HSE predicts that HfThSi2O8 (I-4m2, tetragonal) has a theoretical band gap of 6.47 eV.
WC predicts that Hf3Zr5C2N6 (Pm) has a theoretical band gap of 0.00 eV.
HSE gives a nanosheet of α-Bi2Se3 (thickness of 2 layers) a theoretical band gap of 0.91 eV. When Bi2Se3 (tetradymite-type, 2 quintuple layers, R-3m) is measured, the optical gap is 0.8 eV (few layers, film, 2 layers, optical absorption).
PBE0@PBE gives ordered In0.75Ga0.25Te0.5Se0.5 (Cm, monoclinic) a theoretical band gap of 1.16 eV.